First-principles data

r2SCAN+D3(BJ) predicts that 3R-TaS2 (R3m) (-1% biaxial strain in the (0001) plane) has a V/N of 19.1 Å3/atom. In experiments on unstrained TaS2 (Fmm2), the volume is 35.06 Å³/atom (diffraction). DFT (PBEsol) gives Zr$_3$SnH (Pm$\bar{3}$m, No. 221) (on the lattice of Ti3SnH) a D(E) averaged from about 0.2 eV below to about 0.2 eV above E$_F$ of 0.921 states/eV per atom, an unscreened plasma energy averaged over polarisation directions of 5.699 eV and a direction-averaged resistivity scaling figure of merit (ρ$_{0λ}$) of 6.829 10⁻¹⁶ Ω m². r2SCAN+D3(BJ) gives CGa$_4$Cl$_6$O (R3m, No. 160) a V/N of 25.2 Å3/atom. DFT (PBEsol) gives Ba$_6$Sr$_2$MgCa$_3$ (Imm2, No. 44) (+1.5% uniaxial strain along [100], other dimensions held) a strain energy per atom of 0.808 meV/atom and an axial stress under uniaxial loading (tensile positive) of 0.370 GPa. r2SCAN+D3(BJ) predicts that Al2Se2S (Cm) has a density of 3.734 g/cm³, a nearest-neighbor distance averaged over all atoms of 2.357 Å, a unit-cell edge length a of 19.52 Å, a b-axis lattice constant of 3.687 Å, a length of lattice vector c of 6.377 Å and an interaxial angle β in the conventional cell of 109.0 deg. MS-B86bl gives SrCa$_2$LaRh (P4/mmm, No. 123) a D(E) averaged from about 0.2 eV below to about 0.2 eV above E$_F$ of 0.823 states/eV per atom. r2SCAN+D3(BJ) predicts that Hf$_2$ZrTiS$_8$ (Pm, No. 6) has a formation energy per atom of -1.79 eV atom⁻¹. r2SCAN+D3(BJ) gives Al4Ga2N3P3 (Cm) a V/N of 15.0 Å3/atom. DFT (PBEsol) predicts that GaAlSb$_2$ (P2$_1$/m, No. 11) has a Debye temperature Θ$_D$ from the average sound velocity of 250.9 K. DFT (PBEsol) predicts that Ta$_4$Rh$_3$Au (I4/mmm, No. 139) has a bulk modulus of 252 GPa. PET-OMAD-S+D3(BJ) (machine-learned potential) predicts that Sr$_3$Al$_2$O$_6$ (I4/mmm, No. 139) has an arithmetic mean of the Voigt and Reuss shear moduli of 79.56 GPa, a VRH Young's modulus of 199.6 GPa, an elastic tensor component C$_{11}$ of 225.2 GPa, an elastic tensor component C$_{12}$ of 136.8 GPa, an elastic tensor component C$_{13}$ of 62.68 GPa and an elastic tensor component C$_{33}$ of 248.9 GPa. DFT (PBEsol) gives Pb$_4$S$_2$SeTe (P4mm, No. 99) (+4.5% uniaxial strain along [100], other dimensions held) (remark: doubtful: the gap is so narrow that the bands may be crossed or inverted) a computed E$_g$^dir of 0.339 eV. DFT (PBEsol) gives Ba$_2$SrSnSe$_3$S (Pm, No. 6) a V/N of 30.9 Å3/atom. SevenNet-l3i5 (machine-learned potential) predicts that Nb$_2$Ru$_3$Al (Cmmm, No. 65) (remark: doubtful: it relaxed to a cell whose proportions differ from the given one's by over 8%) has a formation energy per atom of -0.44 eV atom⁻¹. BEEF-vdW predicts that Ba$_2$InSi$_3$ (Cm, No. 8) has a D(E) averaged from about 0.2 eV below to about 0.2 eV above E$_F$ of 0.326 states/eV per atom. r2SCAN meta-GGA gives Pt8SnGe (C2/m) a density of 17.10 g/cm³, a nearest-neighbor distance averaged over all atoms of 2.615 Å, a unit-cell edge length a of 7.854 Å, a b-axis lattice constant of 7.633 Å, a length of lattice vector c of 5.998 Å and an interaxial angle β in the conventional cell of 108.9 deg.